compound  space group  case  measured  method  remark  IP [eV]
ordered AlP₀.₆As₀.₄  R3m  (112̄0) slab, 5.9 Å thick film  -  HSEsol  doubtful: the step to a band edge, which was taken from another method's bands, may not hold here  5.95
ZnO  -  (100) film, about 11 Å thick, with Cd for the outermost Zn  -  DFT-PBEsol  -  5.59
GaAl2PAs2  Imm2  (010) surface, 6.0 Å film  -  DFT-PBE  -  5.35
TiGe2O6  C2  (001) surface, 11.6 Å film  -  LAK  -  8.76
BeHgZnTe₃  Cm  (010) slab, 4.3 Å thick film  -  DFT-r2SCAN  -  5.56
phenacite-type trigermanium tetranitride  -  (0001) slab, 6.2 Å thick film  -  HSE06@PBE  -  7.01
MgSiN2  R3m  (11-20) surface, 9.2 Å film  -  DFT-r2SCAN  -  4.85
Sn₂GeSSe₅  Cm  sheet, 2 monolayers  -  PBE+D3(BJ)  doubtful  5.89
3R-moly disulfide  -  sheet, 1-layer-thick film  MoS2 (2H monolayer, P63/mmc): ionisation energy = 6.02 eV (monolayer, UPS)  HSE06@PBE  doubtful: the step to a band edge, which was taken from another method's bands, may not hold here  6.11
ordered Zr₀.₅Ti₀.₅O₂  I4̄m2  (100) slab, 9.7 Å thick film  -  DFT-HSE06  -  7.38
ordered WS₁.₅Se₀.₅  Pm  sheet, 2 monolayers  -  PBE+D3(BJ)  doubtful  4.76
tetragonal strontium titanium trioxide  -  (100) slab, 10.9 Å thick film  SrTiO3 (cubic perovskite, Pm-3m): ionisation energy = 7.5 eV ((001) face, photoelectron spectroscopy)  DFT (LDA)  -  6.64